Compound  Space group  System  Method  Remark  Result  observed
Hf2MgO5  Cmcm, no. 63  -  SevenNet-l3i5 (machine-learned potential)  without LO-TO splitting  highest-frequency Γ mode without LO–TO splitting 707 cm⁻¹  -
ordered Cd0.5Zn0.5S  R3m, no. 160  -  PBE  -  average volume per atom 23.1 Å3/atom  -
VZnBaO4  I4mm, no. 107  under an applied pressure of 10 GPa  LDA  -  average volume per atom 12.3 Å3/atom  -
AlCo8Mo3  R3m, no. 160  -  PBE  -  electronic DOS in a window of about ±0.4 eV centered on the Fermi energy 1.464 states/eV per atom; degree of spin polarisation around EF -22.09 %; maximum local spin moment 0.981 μ_B  -
CaAl2Si2-type Cd2BaAs2  P-3m1, no. 164  -  PBE  -  unit-cell edge length a 4.590 angstrom; c-axis lattice parameter 7.755 angstrom; density ρ 6.009 g cm⁻³; avg. NN distance rNN 2.892 angstrom  a = 4.513, c = 7.674 Å
ScYN2  P4/mmm, no. 123  -  PBEsol  -  unit-cell edge length a 3.315 angstrom; c-axis lattice parameter 4.674 angstrom; density ρ 5.232 g cm⁻³; avg. NN distance rNN 2.337 angstrom; shortest Y–X distance (X in the first shell) 2.337 angstrom; maximum first-shell Y–neighbour separation r_max 2.344 angstrom  -
Al4AgNi2Ir  P4/mmm, no. 123  -  LDA  -  calculated bandgap 0.00 eV  -
CdPbSeTe  P3m1  -  LDA  -  direction-averaged hole mass mh (harmonic mean) 0.405 m_e  -
AlGaO3  R3c, no. 161  ε_biax = +0.8% in the (0001) plane  PBE  -  unit-cell edge length a 4.976 angstrom; c-axis lattice parameter 13.28 angstrom; density ρ 5.063 g cm⁻³; avg. NN distance rNN 1.910 angstrom; shortest Ga–X distance (X in the first shell) 1.946 angstrom; maximum first-shell Ga–neighbour separation r_max 2.126 angstrom  -
BiScO3  R3c, no. 161  -  PBEsol  -  average volume per atom 13.5 Å3/atom  BiScO3 (C2): volume = 13.73 Å³/atom (diffraction)
AlInO3  R3c  -  MACE-MPA-0 (machine-learned potential)  without LO-TO splitting  highest-frequency Γ mode without LO–TO splitting 650 cm⁻¹  -
Co3Fe3Mn2  Pmm2, no. 25  -  r²SCAN  doubtful: it includes the strain energy of another functional's geometry  E_form 0.40 eV atom⁻¹  -
SnZn4SiO8  I-4, no. 82  -  r²SCAN  -  E_form -1.88 eV atom⁻¹  -
Pt2Ta2SSe7  Pm, no. 6  ε_biax = +1.5% in the (001) plane  optB88-vdW  -  calculated bandgap 0.00 eV  -
AuAlSSe  R3m  -  PBE  -  E_form -0.34 eV atom⁻¹  -
Ag4LiSb2  R-3m, no. 166  -  PBE  -  electronic DOS in a window of about ±0.2 eV centered on the Fermi energy 0.314 states/eV per atom  -